DFT results

B1 PbTe, biaxial ε∥ = -1%, (001) plane; DFT (PBE); volume: 35 Å^3/atom [measured: unstrained PbTe (Fm-3m): volume 33.73 Å³/atom (diffraction)]
CsSnBrCl₂ perovskite (space group P4/mmm); PET-OMat-S (machine-learned potential); volume: 38 Å^3/atom
TiSO5 (space group Pnma), at 6 GPa; TPSS; volume: 13 Å^3/atom [measured: TiSO5 (Pnma) at ambient pressure: volume 12.95 Å³/atom (298 K, diffraction)]
In₃GaSe₂S₂ (space group P3m1); PBE+D3(BJ); volume: 27 Å^3/atom
SrPbZrSnO₆ (space group I4̄); DFT (PBE); volume: 14 Å^3/atom
In4Sb3P (space group P-43m), +0.75% uniaxial strain along [110]; DFT-LDA; volume: 31 Å^3/atom
MnPTe₃ (space group C2/m), biaxial ε∥ = -2%, (001) plane; rev-vdW-DF2; volume: 26 Å^3/atom
CuPt-ordered In2PAs (space group R3m); DFT (PBE); volume: 28 Å^3/atom
GeSn3O8 (space group R3m); rigid-ion Morse (force field); volume: 27 Å^3/atom
CsCl-type TiRh; AM05; volume: 14 Å^3/atom [measured: TiRh (P4/mmm): volume 14.60 Å³/atom (diffraction)]
NiCu₃Al₄ (space group Pmmm), +2.4% uniaxial strain parallel to [100]; DFT (PBEsol); volume: 13 Å^3/atom
Sc₂InGaO₆ (space group Cm); DFT-LDA; volume: 12 Å^3/atom